DFT results

According to DFT (PBE), Cs₂Pt₃Pb₅ (space group R-3m, no. 166) has a cell volume per atom of 41.2 Å³ per atom.
According to rev-vdW-DF2, SnGeS₂ (space group P2/m, no. 10) has a cell volume per atom of 23.1 Å³ per atom.
At the DFT (r2SCAN) level, beta-bismuth triborate (space group P2₁/c, no. 14) (without spin polarization) shows a cell volume per atom of 10.8 Å³ per atom. Measurements on BiB3O6 (C2) find a volume of 11.13 Å³/atom (diffraction).
According to DFT (r2SCAN), CoRh₃Ir₂P₃ (space group P4/nmm, no. 129) has a cell volume per atom of 13.6 Å³ per atom.
According to r2SCAN+rVV10, LaThRu₂ (space group Pm-3m, no. 221) has a cell volume per atom of 22.2 Å³ per atom.
According to DFT (r2SCAN), Pt₃B (space group P-31m, no. 162) has a cell volume per atom of 13.6 Å³ per atom.
At the r2SCAN+rVV10 level, Nb₂CS₂ (space group P3m1, no. 156) shows a cell volume per atom of 15.9 Å³ per atom. When Nb2CS2 (P-3m1) is measured, the volume is 15.82 Å³/atom (diffraction).
At the r2SCAN+rVV10 level, CdZnSeS (space group P3m1, no. 156) shows a cell volume per atom of 23.7 Å³ per atom.
According to DFT (PBE), CsOs₂P₂ (space group I4/mmm, no. 139) has a cell volume per atom of 23.2 Å³ per atom.
According to r2SCAN+rVV10, Cs₃C₈ (space group R-3m, no. 166) has a cell volume per atom of 29.8 Å³ per atom.
According to r2SCAN+rVV10, Zr₂TlP (space group R-3m, no. 166) has a cell volume per atom of 21.3 Å³ per atom.
At the DFT (PBE) level, 1T-niobium disulfide shows a cell volume per atom of 21.7 Å³ per atom.
According to DFT (r2SCAN), MgHfIr₂Sb₂ (space group P-4m2, no. 115) has a cell volume per atom of 20.7 Å³ per atom.
According to DFT (r2SCAN), DyFeNiSi₂ (space group I-4m2, no. 119) has a cell volume per atom of 15.0 Å³ per atom.
According to DFT (r2SCAN), Pb₉Te₁₀ (space group R-3m, no. 166) has a cell volume per atom of 35.0 Å³ per atom.
According to DFT (r2SCAN), CeNiSi₂ (space group Cmcm, no. 63) has a cell volume per atom of 16.9 Å³ per atom.
At the DFT (r2SCAN) level, NaBaH₃ (space group Pnma, no. 62) shows a cell volume per atom of 16.2 Å³ per atom.
According to r2SCAN+rVV10, Rb₂SnCl₄ (space group Fmm2, no. 42) has a cell volume per atom of 35.1 Å³ per atom.
According to DFT (r2SCAN), Ti₃Ta₂Al₃ (space group P6₃/mcm, no. 193) has a cell volume per atom of 17.3 Å³ per atom.
According to DFT (r2SCAN), Ca3InP3 (space group Pnma) has a cell volume per atom of 24.1 Å³ per atom.
At the DFT (PBE) level, Ba₂Rh (space group Fm-3m, no. 225) shows a cell volume per atom of 36.1 Å³ per atom.
At the DFT (r2SCAN) level, Yb₂Pd₂Cd (space group P4/mbm, no. 127) shows a cell volume per atom of 21.7 Å³ per atom.
According to DFT (r2SCAN), CsAlSiO₄ (space group P31c, no. 159) has a cell volume per atom of 16.2 Å³ per atom. In experiments on CsAlSiO4 (Pna21), the volume is 16.22 Å³/atom (diffraction).
At the DFT (r2SCAN) level, RaPdP (space group P2₁3, no. 198) shows a cell volume per atom of 25.1 Å³ per atom.
At the DFT (r2SCAN) level, Na₃AsOS₃ (space group R3m, no. 160) shows a cell volume per atom of 20.1 Å³ per atom.
At the DFT (r2SCAN) level, BaLa2CdO5 (space group I4/mcm) shows a cell volume per atom of 16.4 Å³ per atom.
At the r2SCAN+rVV10 level, CaThPt₃ (space group Cmmm, no. 65) shows a cell volume per atom of 21.3 Å³ per atom.
At the DFT (r2SCAN) level, CaLa (space group P4/mmm, no. 123) shows a cell volume per atom of 40.2 Å³ per atom.
According to r2SCAN+rVV10, MgInAlO4 (space group Imma) has a cell volume per atom of 11.1 Å³ per atom.
According to optB86b-vdW, TiTeSe (space group P3m1, no. 156) has a cell volume per atom of 24.7 Å³ per atom.
According to DFT (r2SCAN), Ni₄As₅ (space group P-6m2, no. 187) has a cell volume per atom of 15.3 Å³ per atom.
At the HSE06+D3 level, GaAlS₃ (space group R-3m, no. 166) shows a cell volume per atom of 19.1 Å³ per atom.